Computed values

formula  space group  system  method  remark  computed energy band gap [eV]  expt.
Rb₂CaSn  Cmcm, No. 63  -  DFT (PBEsol)  -  0.00  -
TiAgAuGa  P4/nmm  -  r2SCAN meta-GGA  -  0.00  -
ordered Sc₂In₀.₅Al₀.₅  -  slab cut parallel to the (11-20) plane, ~7 Å thick, outermost Al replaced by Ga  HSE06 hybrid DFT  -  0.00  -
(110) Y₂PdAg surface  P4/mmm, No. 123  film 19.8 angstroms in thickness  HSE06 hybrid DFT  -  0.00  -
Y₂Cu₂O₅  C2/m, No. 12  -  HSE06 hybrid DFT  -  0.00  -
(100) La₂YNi surface  Pnma, No. 62  film 10.4 angstroms in thickness  DFT-LDA  -  0.00  -
Ca₈Zn₃CdSi₄  Pm-3m, No. 221  -  MS-PBEl  -  0.00  -
BaCdCu₄O₆  C2/m, No. 12  -  PBEsol+DMFT  -  1.25  -
Y₂O₂Cl₅  Cmmm, No. 65  -  HSE06 hybrid DFT  -  0.00  -
(10-11) Cr₂Pd₂C surface  R-3m, No. 166  film 9.6 angstroms in thickness  HSE06 hybrid DFT  -  0.00  -
(100) MgRh₂Zn₂ surface  P4/mbm, No. 127  film 6.9 angstroms in thickness  r2SCAN+SOC  -  0.00  -
BaCdS₂  Pnma, No. 62  -  HSE06 hybrid DFT  -  2.70  -
(110) pyrite-type ZnO₂ surface  -  film 3.4 angstroms in thickness  mTASK  -  3.37  ZnO2 (Pa-3): band gap 4.6 eV (nanostructure, optical absorption)
(110) ZrIrPdAl surface  F-43m, No. 216  film 9.0 angstroms in thickness  DFT (PBEsol)  -  0.00  -
Ti₃RhZn₂  P4mm, No. 99  -  HSE12s+SOC  -  0.00  -
(10-10) ZrIrAs surface  P-62m, No. 189  film 11.4 angstroms in thickness  HSE06 hybrid DFT  -  0.00  -
(010) La₆GeTe₅ surface  C2/m, No. 12  film 13.5 angstroms in thickness  HSE06 hybrid DFT  -  0.00  -
(010) BaPtAuBi₂ surface  P2₁/m, No. 11  film 9.8 angstroms in thickness  r2SCAN+SOC  -  0.00  -
Ca₂Mg₄Zn  -  slab cut parallel to the (0001) plane, roughly 15 angstroms thick, using the ordered phase's crystallographic axes  HSE06 hybrid DFT  -  0.00  -
(010) CuTiGe surface  Pnma, No. 62  film 7.6 angstroms in thickness  r2SCAN+SOC  -  0.00  -
Mn₄PdNi₅  Pmmm, No. 47  -  DFT-LDA  -  0.00  -
ordered PdSe₁.₅S₀.₅  P-3m1, No. 164  -  HSE06+D3(BJ)  -  0.00  -
MgGaAs  C2  (001) surface, 15.0 Å film  r2SCAN meta-GGA  -  0.00  -
Ta2W  -  (001) film, about 10 Å thick, with Nb for the outermost Ta  HSE06 hybrid DFT  -  0.00  -
Cs₂UBr₆  Fm-3m, No. 225  -  MGGAC  doubtful  0.00  -
(110) RuPdP surface  F-43m, No. 216  film 7.8 angstroms in thickness  HSE06 hybrid DFT  -  0.00  -
(001) TaPt₂ surface  Pnma, No. 62  film 4.3 angstroms in thickness  r2SCAN+D3(BJ)  -  0.00  -
CaIrGa₃  I4mm, No. 107  -  optB88-vdW  -  0.00  -
Hf₅ZrFeAs₂  Amm2, No. 38  -  DFT (PBEsol)  -  0.00  -
(110) Co₃Zn surface  P4/mmm, No. 123  film 5.3 angstroms in thickness  HSE06 hybrid DFT  -  0.00  -
TaTiV₃W  R3m, No. 160  -  HSE12s  -  0.00  -
LaB₄C₄  P-6m2, No. 187  -  HSE06 hybrid DFT  -  0.00  -